Calculated properties

Q: What does r²SCAN give for O$_7$Sr$_2$Ta$_2$ (Cmcm, orthorhombic)?
A: The modulus of rigidity (G) is 77 GPa and the elastic modulus is 195 GPa.

Task: estimate the DD-r2SCANH with spin-orbit coupling result for Al$_2$As$_4$Sr$_3$ (C2/c, monoclinic).
Answer: calculated E$_{gap}$ 2.06 eV

Task: estimate the r2SCAN+U result for MnNi$_{18}$O$_{20}$ (I4/mmm, tetragonal).
Answer: highest magnetic moment on any atom 2.66 μB, net magnetization 0.10 T and energy by which FM order is favored over the best competing order -99 meV per magnetic atom

Q: What does r2SCAN+rVV10 give for ORbTl (C2/m, monoclinic)?
A: The formation energy is -1.11 eV/atom.

Task: estimate the r²SCAN result for SeTi$_7$ (Fm$\bar{3}$m, cubic).
Answer: net spin moment 0.00 μB/atom

Experiment gives Fe3Sn (P63/mmc) an ordered moment of 2.2 μB (for Fe, saturation magnetisation) and a saturation magnetisation of 1.48 T (300 K).
Q: What does r²SCAN give for Fe$_3$Sn (Pmmn, orthorhombic)?
A: The highest magnetic moment on any atom is 2.84 μB, the net magnetization is 1.66 T, the absolute spin polarisation at the Fermi level is 31 % and the energy by which FM order is favored over the best competing order is 20 meV per magnetic atom.

Q: What does r²SCAN give for MgAg3In3 (R-3)?
A: The average volume per atom is 22.2 Å^3/atom.

Task: estimate the r²SCAN result for Al$_5$FeMn$_4$ (P4/mmm, tetragonal) (transition: Néel).
Answer: energy of the disordered local moment (DLM) state above the ordered state 132 meV per spin, local magnetic moment size in the magnetically disordered state relative to the ordered state 96 % and change in pressure from ordered to disordered local moments -0.8 GPa

Task: estimate the r²SCAN result for V2Re (P-3m1).
Answer: bulk modulus B 267 GPa

Q: What does r2SCAN+rVV10 give for cubic Sr2Si (Fm-3m)?
A: The net spin moment is 0.00 μB/atom.

Task: estimate the r²SCAN result for MgO$_3$Zn$_2$ (Immm, orthorhombic).
Answer: formation energy -1.73 eV/atom

Q: What does r2SCAN with the RPA's correction give for a neutral O monovacancy (VO) in Cu$_2$InO$_4$ (I4$_1$/a, tetragonal)?
A: The RPA-corrected oxygen vacancy formation energy is 1.84 eV.

Q: What does r²SCAN give for Au2SnF8 (P-1)?
A: The net spin moment is 0.00 μB/atom.

Task: estimate the r²SCAN result for CIr$_{12}$O$_{11}$Y$_{36}$ (P2/m, monoclinic) (ISPIN = 1).
Answer: calculated E$_{gap}$ 0.00 eV

Q: What does r2SCAN+rVV10, with faces that a learned potential relaxed and DFT didn't give for NaRbTe$_5$ (Cm, monoclinic)?
A: The 5 nm particle formation energy from slabs optimized with a machine learning potential rather than DFT is -0.453 eV/atom.

Task: estimate the HSE06 result for O$_7$Tl$_4$V$_2$ (P$\bar{3}$m1, trigonal).
Answer: calculated E$_{gap}$ 3.44 eV

Q: What does HSE06 give for CrIS (Pmmn, orthorhombic)?
A: The calculated E$_{gap}$ is 1.40 eV.

Q: What does the study of a defect (r2SCAN, against HSE06's band edges) give for a Cu interstitial (Cu$_{\mathrm{i}}$) in BaTe$_3$ (P$\bar{4}$2$_1$m, tetragonal)?
A: The E$_{form}$ (mid-gap Fermi level, growth conditions favoring the defect) is 0.40 eV and the E$_f$(Cu_i) at E$_F$ = E$_{VBM}$ + E$_g$/2 with μ_Cu at its elemental value is 0.22 eV.

Q: What does the study of a defect (r2SCAN+rVV10, against HSE06's band edges) give for Pt at the In position (PtIn) in In$_2$SnTe (I$\bar{4}$2d, tetragonal)?
A: The E$_{form}$ (mid-gap Fermi level, growth conditions favoring the defect) is 2.73 eV.

Task: estimate the r²SCAN result for CuHgInTe$_3$ (Cm, monoclinic).
Answer: formation energy -0.31 eV/atom

Task: estimate the r2SCAN+rVV10 result for AsO$_3$Tl (R$\bar{3}$, rhombohedral).
Answer: net spin moment 0.00 μB/atom

Task: estimate the r2SCAN+rVV10 result for a CsCl-type TeTh(211) slab.
Answer: workfunction 2.79 eV

Q: What does r²SCAN give for a CsCl-type RuSi(110) slab (Pm$\bar{3}$m, cubic)?
A: The H adsorption energy (r2SCAN) is -0.203 eV.

Q: What does r²SCAN give for a CoHf$_2$V$_3$(01$\bar{1}$2) slab (R$\bar{3}$m, rhombohedral) (ISPIN = 1)?
A: The workfunction is 3.66 eV.